Computed values

DFT-PBEsol predicts that orthorhombic Pd5Sn2 [Ibam] (compare: mixture) has a PBEsol equilibrium volume of 16.41 Å^3/atom and an E_f (PBEsol) of -0.523 eV atom⁻¹.
DFT-PBEsol predicts that CaTaN2 [R-3m] (compare: mixture) has a PBEsol equilibrium volume of 11.79 Å^3/atom and an E_f (PBEsol) of -1.394 eV atom⁻¹. When it is measured, the formation enthalpy is -643.7 kJ/mol (powder, high-temperature oxide melt drop solution calorimetry).
DFT-PBEsol predicts that zinc-blende beryllium polonide (compare: elements) has a PBEsol equilibrium volume of 24.65 Å^3/atom and an E_f (PBEsol) of -0.017 eV atom⁻¹.
DFT-PBEsol gives cubic PoO2 (polonium dioxide) [Fm-3m] (compare: elements) a PBEsol equilibrium volume of 13.47 Å^3/atom and an E_f (PBEsol) of -1.077 eV atom⁻¹. Measurements on it find a volume of 15.33 Å³/atom (diffraction) and a formation enthalpy of -252 kJ/mol, or -0.871 eV/atom (cubic, 298.15 K).
DFT-PBEsol predicts that MgTaRu2 [Fm-3m] (compare: structure) has a PBEsol equilibrium volume of 14.84 Å^3/atom and an E_f (PBEsol) of -0.293 eV atom⁻¹.
DFT-PBEsol gives C16 Zr2Ni (compare: mixture) a PBEsol equilibrium volume of 17.68 Å^3/atom and an E_f (PBEsol) of -0.350 eV atom⁻¹. As measured, it has a volume of 18.47 Å³/atom (diffraction) and a formation enthalpy of -93.5 kJ/mol, or -0.323 eV per atom (by direct synthesis calorimetry).
DFT-PBEsol predicts that Heusler Pd2ZrAl (compare: structure) has a PBEsol equilibrium volume of 16.26 Å^3/atom and an E_f (PBEsol) of -0.824 eV atom⁻¹.
DFT-PBEsol gives CaRh2O4 [Pnma] (compare: elements) a PBEsol equilibrium volume of 10.64 Å^3/atom and an E_f (PBEsol) of -1.496 eV atom⁻¹. Experiment gives it a volume of 10.48 Å³/atom (diffraction).
DFT-PBEsol predicts that orthorhombic Y2Ni5Si3 [Ibam] (compare: elements) has a PBEsol equilibrium volume of 14.38 Å^3/atom, an E_f (PBEsol) of -0.764 eV atom⁻¹ and a maximum local magnetic moment (PBEsol) of 0.00 μB.
DFT-PBEsol predicts that Ni3Si2 [Cmcm] (compare: mixture) has a PBEsol equilibrium volume of 11.08 Å^3/atom and an E_f (PBEsol) of -0.608 eV atom⁻¹. Measurements on Ni3Si2 (orthorhombic, Cmc21) find a formation enthalpy of -224 kJ/mol (298 K).
DFT-PBEsol predicts that orthorhombic W15IrC16 [Fmm2] (compare: mixture) has a PBEsol equilibrium volume of 10.26 Å^3/atom and an E_f (PBEsol) of -0.169 eV atom⁻¹.
DFT-PBEsol predicts that hexagonal Ni2In [P63/mmc] (compare: mixture) has a PBEsol equilibrium volume of 13.44 Å^3/atom and an E_f (PBEsol) of -0.043 eV atom⁻¹. In experiments on it, the volume is 13.56 Å³/atom (diffraction).
DFT-PBEsol gives tetragonal VTe4 [P4/mcc] (compare: elements) a PBEsol equilibrium volume of 27.13 Å^3/atom, an E_f (PBEsol) of -0.192 eV atom⁻¹ and a maximum local magnetic moment (PBEsol) of 0.00 μB.
DFT-PBEsol predicts that hexagonal Ni2Si3 [P63/mmc] (compare: mixture) has a PBEsol equilibrium volume of 12.78 Å^3/atom and an E_f (PBEsol) of -0.490 eV atom⁻¹.
DFT-PBEsol gives orthorhombic MoCoB [Pnma] (compare: mixture) a PBEsol equilibrium volume of 9.96 Å^3/atom and an E_f (PBEsol) of -0.513 eV atom⁻¹. As measured, it has a volume of 10.39 Å³/atom (diffraction).
DFT-PBEsol gives Zr3GeN [Cmcm] (compare: mixture) a PBEsol equilibrium volume of 16.46 Å^3/atom and an E_f (PBEsol) of -1.306 eV atom⁻¹.
DFT-PBEsol gives Zr4CuP [P4/mcc] (compare: mixture) a PBEsol equilibrium volume of 18.23 Å^3/atom and an E_f (PBEsol) of -0.628 eV atom⁻¹.
DFT-PBEsol predicts that rhombohedral Ti2AsTe2 [R-3m] (compare: mixture) has a PBEsol equilibrium volume of 21.94 Å^3/atom and an E_f (PBEsol) of -0.831 eV atom⁻¹.
DFT-PBEsol gives monoclinic Sc6GeS5 [C2/m] (compare: mixture) a PBEsol equilibrium volume of 17.59 Å^3/atom and an E_f (PBEsol) of -1.836 eV atom⁻¹.
DFT-PBEsol gives triclinic Cu3Nb2O8 [P-1] (compare: mixture) a PBEsol equilibrium volume of 11.42 Å^3/atom, an E_f (PBEsol) of -1.672 eV atom⁻¹ and a maximum local magnetic moment (PBEsol) of 0.53 μB.
DFT-PBEsol predicts that orthorhombic Sc2ZnN [Cmcm] (compare: mixture) has a PBEsol equilibrium volume of 14.69 Å^3/atom and an E_f (PBEsol) of -1.209 eV atom⁻¹.
DFT-PBEsol gives Sr4Pd5Zn3 [P-6m2] (compare: mixture) a PBEsol equilibrium volume of 23.08 Å^3/atom and an E_f (PBEsol) of -0.494 eV atom⁻¹.
DFT-PBEsol predicts that tetragonal Hf3Si [P42/n] (compare: mixture) has a PBEsol equilibrium volume of 19.30 Å^3/atom and an E_f (PBEsol) of -0.558 eV atom⁻¹.
DFT-PBEsol predicts that orthorhombic La3SiN [Pnma] (compare: mixture) has a PBEsol equilibrium volume of 24.17 Å^3/atom, an E_f (PBEsol) of -0.887 eV atom⁻¹ and a maximum local magnetic moment (PBEsol) of 0.00 μB.